At the r2SCAN+rVV10 level, Ra4SnAs4 in P4_2/nmc shows a V/N of 37.6 Å3/atom. At the r2SCAN meta-GGA level, NaYMnO4 in Pbcm shows a computed energy gap of 0.58 eV. According to r2SCAN meta-GGA, V3W2Bi2 in I4/mmm has a bulk modulus K of 72 GPa. According to r2SCAN meta-GGA, a Mn3Os2Si(1 1 0) slab in Immm has a surface energy σ of 2.22 J m⁻². According to r2SCAN meta-GGA, the (100) surface of ScZr3C4 in Pm-3m (slab: large) has a r²SCAN ΔE_ads(F) of -0.55 eV. At the r2SCAN+rVV10 level, a LiCa4GaAs2Te3(1 0 1) slab in P2/m shows an ionization potential (IP) of 4.63 eV. According to r2SCAN+rVV10, a hexagonal Mg3BN3(10-10) slab has an ionization potential (IP) of 3.80 eV. At the HSE06 hybrid DFT level, cubic Na2MoO4 shows a computed minimum vertical gap between the valence and conduction bands of 6.00 eV. In the lab, it shows an optical gap of 4.57 eV (absorption edge from [F(R)hv]^2 plot, UV-Vis diffuse reflectance). At the HSEsol level, KBiO2 in C2/c shows a V/N of 18.6 Å3/atom. As measured, KBiO2 (C2/c) has a volume of 18.92 Å³/atom (diffraction). According to r2SCAN+U, KMoO2 in R-3m has a ρ of 5.03 g/cc and a signed distance to the hull of all other phases (positive above) of 5 meV/atom. According to r2SCAN meta-GGA, LiRu9 in P-6m2 has a magnetic moment of 0.00 μB per atom. According to r2SCAN+rVV10, a neutral W monovacancy in WF6 in Pnma (under tungsten-rich conditions) has a defect formation enthalpy ΔHf of 20.35 eV. According to r2SCAN meta-GGA, FeB-type YNi in Pnma has a magnetic moment of 0.00 μB per atom. At the r2SCAN+rVV10 level, Mg2TeSe in P-6m2 shows an E_f of -1.19 eV atom⁻¹. According to r2SCAN meta-GGA, alpha-Hg2Te2O7 has a magnetic moment of 0.00 μB per atom. According to r2SCAN+rVV10, C4H4I2 in P-1 has an E_f of 0.17 eV atom⁻¹.